{"formula": "ScPd5Al4", "sg": "#123", "case": "W dopant on a Sc site (W_Sc), on 1 of 4 sublattice sites", "xc": "PBEsol", "substitution energy [eV]": 2.9}
{"formula": "NaInSi2O6 pyroxene(001) surface", "case": "10.3-Å-thick slab", "xc": "r²SCAN+D3(BJ)+SOC", "remark": "doubtful: it includes the strain energy of another functional's geometry", "surface energy [J/m²]": 1.6}
{"formula": "MnPt4Co4", "sg": "I4/mmm", "xc": "PBEsol", "computed band gap [eV]": 0.0}
{"formula": "Sb3AsTe3", "sg": "#12", "case": "neutral Sb vacancy (V_Sb) (site 1 of 3), cell size N_atoms = 42", "xc": "r²SCAN+D3(BJ)", "mean outward shift of the defect site's first shell of neighbours [Å]": 0.424, "largest shift of a host atom [Å]": 0.522}
{"formula": "6R-tantalum diselenide", "sg": "#160", "case": "As dopant on a Ta site (As_Ta) (site 2 of 2), on 1 of 8 sublattice sites", "xc": "rVV10", "density of states within about 0.4 eV of the Fermi level [states/eV per atom]": 0.393}
{"formula": "Nb4ZnC2P", "sg": "#187", "case": "Ga dopant on a Zn site (Ga_Zn), on 1 of 4 sublattice sites", "xc": "HSE06", "density of states within about 0.4 eV of the Fermi level [states/eV per atom]": 0.274}
{"formula": "MoIrCo3Ni3", "sg": "P-4m2", "case": "Pt substituting for Ni (next to 4 Co, 4 Ir and 4 Ni), 1 in 12", "xc": "r²SCAN", "density of states within about 0.4 eV of the Fermi level [states/eV per atom]": 1.008, "spin polarisation near the Fermi level [%]": -14.58, "net spin moment of the cell [μB]": 22.9, "largest spin moment on one atom [μB]": 1.662}
{"formula": "ScTeSe(010) surface", "sg": "#63", "case": "21.7-Å-thick slab", "xc": "SOGGA", "remark": "doubtful: it includes the strain energy of another functional's geometry", "surface energy [J/m²]": 0.6}
{"formula": "CaMgAsO4F", "sg": "#15", "xc": "HSE06", "lattice constant a [Å]": 6.723, "lattice constant b [Å]": 8.949, "lattice constant c [Å]": 7.119, "β of the conventional cell [°]": 113.5, "lab value": "a = 6.683, b = 8.95 Å (X-ray diffraction, on the paper's own axes)"}
{"formula": "Pt5SSe5Te4", "sg": "#156", "xc": "rev-vdW-DF2", "density of states within about 0.4 eV of the Fermi level [states/eV per atom]": 0.340}
{"formula": "Ti2Cr2CN3", "sg": "#166", "xc": "MACE-MPA-0 (machine-learned potential)", "remark": "without LO-TO splitting", "highest zone-center phonon frequency [cm⁻¹]": 641}
{"formula": "Co2AlSi2", "sg": "P-3m1", "case": "Sn substituting for Co, 1 in 12", "xc": "MACE-MPA-0 (machine-learned potential)", "substitution energy [eV]": 4.2}
{"formula": "Sr5Ag3", "sg": "#69", "xc": "optB88-vdW", "density of states within about 0.4 eV of the Fermi level [states/eV per atom]": 0.679}
{"formula": "In3Ga5Se6S2", "sg": "#6", "case": "Si dopant on a Ga site (Si_Ga) (site 4 of 5), on 1 of 10 sublattice sites", "xc": "r²SCAN+D3(BJ)-ATM", "computed widest gap near the Fermi level [eV]": 0.735, "computed gap between filled and empty levels [eV]": 0.000}
{"formula": "Pt4Cu3", "sg": "#139", "case": "Ga dopant on a Pt site (Ga_Pt) (site 1 of 2), on 1 of 20 sublattice sites", "xc": "PBEsol", "density of states within about 0.4 eV of the Fermi level [states/eV per atom]": 0.837}
{"formula": "MgVRu2", "sg": "#123", "case": "neutral vanadium vacancy (Vac_V), cell size N_atoms = 32", "xc": "HSEsol", "density of states within about 0.4 eV of the Fermi level [states/eV per atom]": 0.598}
{"formula": "Ti6O", "sg": "#12", "case": "B dopant on an O site (B_O), on 1 of 4 sublattice sites", "xc": "r²SCAN", "substitution energy [eV]": 5.8}
{"formula": "Li4SiGeS6", "sg": "#8", "xc": "LDA", "volume [Å³ per atom]": 19}
{"formula": "YScSb(100) surface", "sg": "#129", "case": "10.7-Å-thick slab", "xc": "HSE06", "density of states within about 0.2 eV of the Fermi level [states/eV per atom]": 0.771}
{"formula": "TlSe-type In0.5Ga0.5Te", "xc": "B3PW91", "computed widest gap near the Fermi level [eV]": 0.788, "computed gap between filled and empty levels [eV]": 0.788}
{"formula": "ScNbSi", "sg": "I4/mmm", "xc": "SevenNet-0 (machine-learned potential)", "bulk modulus [GPa]": 125}
{"formula": "Ti2TaNi2Al5(100) surface", "sg": "#127", "case": "12.9-Å-thick slab", "xc": "HSE12s", "density of states within about 0.2 eV of the Fermi level [states/eV per atom]": 0.343}
{"formula": "Al2AsN", "sg": "#8", "xc": "TPSS", "median energy of the optical transitions [eV]": 4.816, "energy of mixing from AlN and AlAs in the P63mc structure [meV/atom]": 204.4}
{"formula": "Sc5Ru4In", "sg": "P4/mmm", "case": "(101) surface, 12.6 Å film", "xc": "HSE06", "work function [eV]": 3.6}
{"formula": "ordered PtSe1.5Te0.5", "sg": "#1", "xc": "r²SCAN+D3(BJ)", "lattice constant a [Å]": 3.817, "lattice constant b [Å]": 8.395, "lattice constant c [Å]": 8.430}
{"formula": "Y3Ir2NiAl3", "sg": "P31m", "xc": "MS-B86bl", "density of states within about 0.4 eV of the Fermi level [states/eV per atom]": 0.612}
{"formula": "Ti10PtSb5", "sg": "I422", "xc": "r²SCAN", "density of states within about 0.4 eV of the Fermi level [states/eV per atom]": 0.826}
{"formula": "Y3AuAl3Ge2", "sg": "#157", "xc": "HSE06", "density of states within about 0.4 eV of the Fermi level [states/eV per atom]": 0.353}
{"formula": "Pb8Sn2S5Se5", "sg": "#2", "case": "neutral antisite S on the Se sublattice (S_Se) (site 1 of 3), 40-atom simulation cell, with respect to the elemental phases", "xc": "MS0", "remark": "doubtful: it includes the strain energy of another functional's geometry", "formation energy [eV]": 0.0}
{"formula": "TiPtSi", "sg": "#62", "case": "neutral antisite Si on the Pt sublattice (Si_Pt), cell size N_atoms = 24", "xc": "r²SCAN", "mean outward shift of the defect site's first shell of neighbours [Å]": -0.033, "largest shift of a host atom [Å]": 0.170}
{"formula": "BaTlAs", "sg": "P3m1", "case": "(11-20) surface, 11.5 Å film", "xc": "r²SCAN+D4", "ionization potential [eV]": 3.5}
{"formula": "TaAu5(100) surface", "sg": "#12", "case": "6.0-Å-thick slab", "xc": "r²SCAN+SOC", "remark": "doubtful: it includes the strain energy of another functional's geometry", "surface energy [J/m²]": 1.1}